Calculated properties

* SrCa2Ni9 in R-3m, No. 166: SevenNet-l3i5 (machine-learned potential) volume per atom 14.9 Å³ per atom
* Ag2Au2Sn in Cm, No. 8: HISS volume per atom 18.6 Å³ per atom
* TaW2Mo in Fm-3m, No. 225: r²SCAN volume per atom 16.2 Å³ per atom
* cadmium(II) iodide (CdI2) in P-3m1, No. 164: r2SCAN+D3(BJ) volume per atom 36.2 Å³ per atom [measured: CdI2 (P3m1): volume 35.47 Å³/atom (diffraction)]